Computed values

GGA-PBEsol gives monoclinic Ni₈Pt₃Fe (space group P2/m) (-3% biaxial strain in the (100) plane) a length of lattice vector a of 5.212 Å, a unit-cell parameter b of 3.498 Å, a c-axis length of 8.074 Å, a crystallographic density D_x of 13.49 g/cc, an average distance from each atom to its closest neighbor of 2.479 Å and a minimum first-shell coordination distance d_min of Pt of 2.479 Å. r²SCAN gives monoclinic GaAlTa₁₆ (space group C2/m) a length of lattice vector a of 10.30 Å, a unit-cell parameter b of 9.668 Å, a c-axis length of 6.830 Å, a crystallographic density D_x of 15.49 g/cc, an average distance from each atom to its closest neighbor of 2.834 Å and a lattice parameter β (conventional cell) of 109.4 °. r²SCAN gives TiPdGe (space group Pnma) a length of lattice vector a of 6.402 Å, a unit-cell parameter b of 3.845 Å, a c-axis length of 7.555 Å, a crystallographic density D_x of 8.105 g/cc, an average distance from each atom to its closest neighbor of 2.524 Å and a minimum first-shell coordination distance d_min of Ge of 2.458 Å. In experiments on it, a = 6.371, b = 3.857, c = 7.537 Å (X-ray diffraction, on the paper's own axes). r²SCAN gives NbVBr6 (space group Fm-3m) (at 1 GPa) a length of lattice vector a of 10.27 Å, a crystallographic density D_x of 3.825 g/cc, an average distance from each atom to its closest neighbor of 2.551 Å, a minimum first-shell coordination distance d_min of V of 2.587 Å, a largest V–ligand distance in the first coordination shell of 2.587 Å and a relative volume change of -2.685 %. r²SCAN gives LaRuIrAsP (space group C2221) a length of lattice vector a of 5.712 Å, a unit-cell parameter b of 11.50 Å, a c-axis length of 5.704 Å, a crystallographic density D_x of 9.540 g/cc and an average distance from each atom to its closest neighbor of 2.523 Å. r²SCAN gives hexagonal Al₃Ti₂Hf₂ (space group P6/mmm) a length of lattice vector a of 5.243 Å, a c-axis length of 5.155 Å, a crystallographic density D_x of 7.222 g/cc, an average distance from each atom to its closest neighbor of 2.665 Å, a minimum first-shell coordination distance d_min of Al of 2.621 Å and a largest Al–ligand distance in the first coordination shell of 2.989 Å. GGA-PBEsol predicts that DyFe3B2 (space group P6/mmm) has a length of lattice vector a of 5.028 Å, a c-axis length of 2.897 Å, a crystallographic density D_x of 9.206 g/cc, an average distance from each atom to its closest neighbor of 2.192 Å, a minimum first-shell coordination distance d_min of B of 2.051 Å and a largest B–ligand distance in the first coordination shell of 2.051 Å. r²SCAN gives orthorhombic Al₃Zn₃Zr₂ (space group Pmmm) (+1.5% biaxial strain in the (100) plane) a length of lattice vector a of 4.015 Å, a unit-cell parameter b of 4.138 Å, a c-axis length of 8.165 Å, a crystallographic density D_x of 5.625 g/cc, an average distance from each atom to its closest neighbor of 2.857 Å and a minimum first-shell coordination distance d_min of Zn of 2.850 Å. r2SCAN+rVV10 predicts that trigonal Mo₂SSeTe₂ (space group P3m1) has a length of lattice vector a of 3.388 Å, a c-axis length of 26.87 Å, a crystallographic density D_x of 6.940 g/cc and an average distance from each atom to its closest neighbor of 2.561 Å. r²SCAN predicts that hematophanite (Fe₃Pb₄O₈Cl) (at 3 GPa) has a length of lattice vector a of 3.893 Å, a c-axis length of 15.20 Å, a crystallographic density D_x of 8.361 g/cc, an average distance from each atom to its closest neighbor of 2.167 Å, a minimum first-shell coordination distance d_min of Pb of 2.393 Å and a largest Pb–ligand distance in the first coordination shell of 2.765 Å. When Fe3Pb4O8Cl (hematophanite, P4/mmm) at ambient pressure is measured, a = 3.91, c = 15.287 Å (X-ray diffraction) and the density is 7.7 g/cm³. r²SCAN predicts that orthorhombic Pb₄SSe₂Te (space group F222) (-1.5% biaxial strain in the (110) plane) has a length of lattice vector a of 8.693 Å, a unit-cell parameter b of 8.924 Å, a c-axis length of 12.25 Å, a crystallographic density D_x of 8.010 g/cc, an average distance from each atom to its closest neighbor of 3.006 Å and a minimum first-shell coordination distance d_min of S of 2.974 Å. HSE predicts that orthorhombic CdCu₂SiS₄ (space group Pmn2₁) has a length of lattice vector a of 7.645 Å, a unit-cell parameter b of 6.500 Å, a c-axis length of 6.266 Å, a crystallographic density D_x of 4.222 g/cc, an average distance from each atom to its closest neighbor of 2.232 Å and a minimum first-shell coordination distance d_min of Cd of 2.537 Å. Experimentally, it has a = 7.609, b = 6.481, c = 6.249 Å (single crystal, 296 K, single-crystal XRD, on the paper's own axes) and a density of 4.27 g/cm³ (orthorhombic, X-ray density).